Th7Rh3 (P63mc): calculated and measured properties

Formation energy: measured: -757.3 kJ/mol, or -0.7849 eV/atom (formation enthalpy, hexagonal, 298 K) | calculated: GGA-PBE -0.576 eV/atom; PBE0 -0.736 eV/atom; r²SCAN-L -0.582 eV/atom; r²SCAN+rVV10, corrected for spin-orbit coupling -0.602 eV/atom; GGA-PBEsol -0.541 eV/atom; r²SCAN0 -0.772 eV/atom; BEEF-vdW -0.579 eV/atom; AM05 -0.526 eV/atom; r²SCAN+D4 -0.588 eV/atom; HSE06 hybrid DFT -0.705 eV/atom; optB88-vdW -0.605 eV/atom; optB86b-vdW -0.564 eV/atom; r2SCAN meta-GGA -0.608 eV/atom; DFT-LDA -0.542 eV/atom
Band gap: measured: 0 eV (D10_2, a metal, no gap) | calculated: r2SCAN meta-GGA 0.00 eV
Lattice constant a: measured: 10.031 Å (D102) | calculated: rVV10 10.17 Å; B3LYP 10.16 Å; optB86b-vdW 9.968 Å; OFR2 9.913 Å; HSEsol 9.895 Å; DFT-LDA 9.807 Å; GGA-PBEsol 9.875 Å; rev-vdW-DF2 9.98 Å; r2SCAN meta-GGA 9.999 Å; GGA-PBE 10.03 Å; HSE06+D3 9.777 Å; LAK 10.17 Å; PBE0 9.979 Å; HSE06 hybrid DFT 9.988 Å
Lattice constant c: measured: 6.287 Å (D102) | calculated: LAK 6.482 Å; revTPSS 6.213 Å; AM05 6.197 Å; BLYP 6.448 Å; r2SCAN meta-GGA 6.302 Å; SCAN 6.243 Å; vdW-DF-cx 6.205 Å; RPBE 6.35 Å; PBE0 6.317 Å; DFT-LDA 6.139 Å; vdW-DF2 6.528 Å; GGA-PBE 6.298 Å; GGA-PBEsol 6.189 Å; HSE06 hybrid DFT 6.298 Å
Density: measured: 11.71 g/cm³ (D10_2, X-ray diffraction); 11.5 g/cm³ (D10_2, pycnometry) | calculated: r2SCAN meta-GGA 11.76 g/cm³
Volume: measured: 27.40 Å³/atom (diffraction) | calculated: r²SCAN+rVV10 26.83 Å³/atom; RPBE 28.05 Å³/atom; GGA-PBEsol 26.13 Å³/atom; optB88-vdW 27.53 Å³/atom; GGA-PBE 27.43 Å³/atom; r2SCAN meta-GGA 27.29 Å³/atom; PBE0 27.24 Å³/atom; r²SCAN+D4 26.94 Å³/atom; r²SCAN0 27.29 Å³/atom; MACE-MPA-0 (a learned potential that was trained on PBE), at its own relaxed structure and not DFT's 27.25 Å³/atom; DFT-LDA 25.57 Å³/atom; LAK 29.01 Å³/atom; rev-vdW-DF2 26.96 Å³/atom; PET-OMATPES (a learned potential that was trained on r²SCAN), at its own relaxed structure and not DFT's 27.35 Å³/atom